Mn3Se4 (Fd-3m) by r²SCAN => max. atomic moment 4.21 μB, spontaneous magnetization 0.97 T, Fermi-level spin polarization magnitude 100 %, FM stabilisation energy against the most favourable competing order 18 meV per magnetic atom
AgCo3CrSe5 (P3m1) by r²SCAN => max. atomic moment 2.96 μB, spontaneous magnetization 0.00 T, FM stabilisation energy against the most favourable competing order -103 meV per magnetic atom
MnVO₄ (Imma, #74) by r²SCAN => max. atomic moment 3.14 μB, spontaneous magnetization 0.00 T, FM stabilisation energy against the most favourable competing order -62 meV per magnetic atom
HfTaFe₄ (F-43m, #216) by r²SCAN => max. atomic moment 2.39 μB, spontaneous magnetization 1.04 T, Fermi-level spin polarization magnitude 2 %, FM stabilisation energy against the most favourable competing order 147 meV per magnetic atom
Eu₂TeF₂ (I4/mmm, #139) by r²SCAN => max. atomic moment 6.75 μB, spontaneous magnetization 1.47 T, FM stabilisation energy against the most favourable competing order 0.0 meV per magnetic atom
ScCr2O3Cl3 (Pmmn) by r²SCAN+rVV10 (remark: the magnetic order is undecided) => max. atomic moment 2.45 μB, spontaneous magnetization 0.47 T, FM stabilisation energy against the most favourable competing order 0.0 meV per magnetic atom
V2CrRuP4 (Cmce) by r²SCAN => max. atomic moment 2.24 μB, spontaneous magnetization 0.05 T, Fermi-level spin polarization magnitude 14 %
ZrCrP (Pnma, #62) by GGA-PBE => max. atomic moment 1.57 μB, spontaneous magnetization 0.00 T, Fermi-level spin polarization magnitude 0.0 %, FM stabilisation energy against the most favourable competing order -49 meV per magnetic atom
Ba₂Fe₄Cr₂O₁₁ (R32, #155) by r²SCAN+U => max. atomic moment 3.72 μB, spontaneous magnetization 0.00 T, FM stabilisation energy against the most favourable competing order -252 meV per magnetic atom
Rb₂Mn₇Se₈ (C2, #5) by r²SCAN+rVV10 => max. atomic moment 4.12 μB, spontaneous magnetization 0.12 T, FM stabilisation energy against the most favourable competing order -355 meV per magnetic atom
Cs₄NiO₅ (P-1, #2) by r²SCAN+U (remark: the magnetic order is undecided) => max. atomic moment 0.81 μB, spontaneous magnetization 0.00 T, FM stabilisation energy against the most favourable competing order -1 meV per magnetic atom
NaCr₂Cl₆ (P1, #1) by r²SCAN+U => max. atomic moment 3.38 μB, spontaneous magnetization 0.40 T, FM stabilisation energy against the most favourable competing order 10 meV per magnetic atom
Ni₂RuSe₆ (Pbca, #61) by r²SCAN => max. atomic moment 1.20 μB, spontaneous magnetization 0.00 T, FM stabilisation energy against the most favourable competing order -105 meV per magnetic atom
Ag₂MnTeO₆ (P-31c, #163) by r²SCAN => max. atomic moment 2.49 μB, spontaneous magnetization 0.00 T, FM stabilisation energy against the most favourable competing order -2 meV per magnetic atom
TiTcO4 (P21/c) by r²SCAN+U => max. atomic moment 1.29 μB, spontaneous magnetization 0.00 T, FM stabilisation energy against the most favourable competing order -156 meV per magnetic atom
NiFeGa₂S₅ (R3m, #160) by r²SCAN+rVV10 => max. atomic moment 3.29 μB, spontaneous magnetization 0.00 T, FM stabilisation energy against the most favourable competing order -165.6 meV per magnetic atom
Mn₃O₂F₂ (Imma, #74) by r²SCAN+U => max. atomic moment 4.19 μB, spontaneous magnetization 0.00 T, FM stabilisation energy against the most favourable competing order -62 meV per magnetic atom
Ag6Ni5O8 (P2/m) by r²SCAN (remark: the magnetic order is undecided) => max. atomic moment 1.55 μB, spontaneous magnetization 0.08 T, Fermi-level spin polarization magnitude 53 %, FM stabilisation energy against the most favourable competing order -74 meV per magnetic atom
CsMnScSe₃ (Cmcm, #63) by r²SCAN+rVV10 => max. atomic moment 4.05 μB, spontaneous magnetization 0.00 T, FM stabilisation energy against the most favourable competing order -99 meV per magnetic atom
RbCo₂F₇ (P2/c, #13) by r²SCAN+U => max. atomic moment 3.09 μB, spontaneous magnetization 0.00 T, FM stabilisation energy against the most favourable competing order -105 meV per magnetic atom
EuZnPBr (R-3m) by r²SCAN+rVV10 (remark: the magnetic order is undecided) => max. atomic moment 6.81 μB, spontaneous magnetization 0.83 T, Fermi-level spin polarization magnitude 91 %, FM stabilisation energy against the most favourable competing order 0.0 meV per magnetic atom
NaFeO₂ (Fd-3m, #227) by r²SCAN => max. atomic moment 3.90 μB, spontaneous magnetization 0.00 T, FM stabilisation energy against the most favourable competing order -30.6 meV per magnetic atom [expt.: NaFeO2 (R-3m): saturation moment per atom 1.25 μB (in a saturating field, pulsed-field magnetization to 25 T); NaFeO2 (β, Pna21): ordered moment 4.2 μB (for Fe, 290 K)]
U₂Co₂Al (P4/mbm, #127) by r²SCAN => max. atomic moment 1.59 μB, spontaneous magnetization 0.42 T, Fermi-level spin polarization magnitude 11 %
LiTi₃Ga₄ (P-4m2, #115) by r²SCAN => max. atomic moment 0.77 μB, spontaneous magnetization 0.25 T, Fermi-level spin polarization magnitude 38 %, FM stabilisation energy against the most favourable competing order 26 meV per magnetic atom
ZnIrF₇ (Imma, #74) by r²SCAN => max. atomic moment 0.86 μB, spontaneous magnetization 0.00 T, FM stabilisation energy against the most favourable competing order -2 meV per magnetic atom
Fe(OH)₂F (Cc, #9) by r²SCAN => max. atomic moment 3.87 μB
FeNiBe₄ (P4/mmm, #123) by r²SCAN => max. atomic moment 2.41 μB, spontaneous magnetization 0.55 T, Fermi-level spin polarization magnitude 9 %, FM stabilisation energy against the most favourable competing order 19 meV per magnetic atom
SrLaF4 (P4/mmm) by r²SCAN => max. atomic moment 0.26 μB, spontaneous magnetization 0.11 T, Fermi-level spin polarization magnitude 5 %, FM stabilisation energy against the most favourable competing order 0.0 meV per magnetic atom
Ac₆CoIn₂ (Immm, #71) by r²SCAN => max. atomic moment 1.39 μB, spontaneous magnetization 0.00 T, Fermi-level spin polarization magnitude 0.0 %, FM stabilisation energy against the most favourable competing order -10 meV per magnetic atom
RbFeSe2 (I-4m2) by HSE => max. atomic moment 3.75 μB, spontaneous magnetization 0.00 T, FM stabilisation energy against the most favourable competing order -297 meV per magnetic atom [expt.: RbFeSe2 (C2/c): ordered moment 2.66 μB (for Fe, moment perpendicular to chain)]
CrOsBr₈ (C2, #5) by r²SCAN+rVV10 => max. atomic moment 2.68 μB, spontaneous magnetization 0.00 T, FM stabilisation energy against the most favourable competing order -41.8 meV per magnetic atom
TiPdSb (F-43m) by GGA-PBE => max. atomic moment 0.67 μB, spontaneous magnetization 0.16 T, Fermi-level spin polarization magnitude 80 %, FM stabilisation energy against the most favourable competing order 15 meV per magnetic atom